Calculated properties

RbScO₂ (R-3m, no. 166); HSE06; atomic volume 14.6 Å³ per atom; vs experiment: RbScO2 (P63/mmc): volume 14.63 Å³/atom (diffraction)
KSnP (P6₃mc, no. 186); r²SCAN+rVV10; atomic volume 29.1 Å³ per atom
BaSnS₂ (R-3m, no. 166); r²SCAN+rVV10; atomic volume 28.6 Å³ per atom; vs experiment: BaSnS2 (P21/c): volume 28.57 Å³/atom (diffraction)
Be₂GeO₄ (P-1, no. 2); HSE06; atomic volume 9.4 Å³ per atom
Ho2Ge2O7 (P41212); r²SCAN; atomic volume 12.9 Å³ per atom
RbK₂CoF₆ (R-3m, no. 166); r²SCAN+U; atomic volume 18.7 Å³ per atom
Y5Pt3 (Pnma); r²SCAN; atomic volume 24.7 Å³ per atom
LaGaO₃ (P4/mbm, no. 127); r²SCAN; atomic volume 11.8 Å³ per atom; vs experiment: LaGaO3 (Pnma): volume 11.74 Å³/atom (diffraction)
MgTa₃H₈ (Pm-3m, no. 221); r²SCAN; atomic volume 7.8 Å³ per atom
MgZn (Fd-3m, no. 227); r²SCAN; atomic volume 17.2 Å³ per atom
TlAlTe₂ (I4/mcm, no. 140); r²SCAN+rVV10; atomic volume 31.0 Å³ per atom
Ta₂Mo (P-3m1, no. 164); r²SCAN; atomic volume 17.2 Å³ per atom